DFT results

Crystal & Symmetry & Functional & Density of states within about 0.2 eV of the Fermi level [states/eV per atom] & Spin polarisation near the Fermi level [%] & Largest spin moment on one atom [μB] & measured \\
\hline
CoPt & Amm2 & DFT-r2SCAN & 0.729 & -60.50 & 2.127 & CoPt (P4/mmm): ordered moment 1.7 μB (powder, for Co, neutron diffraction) \\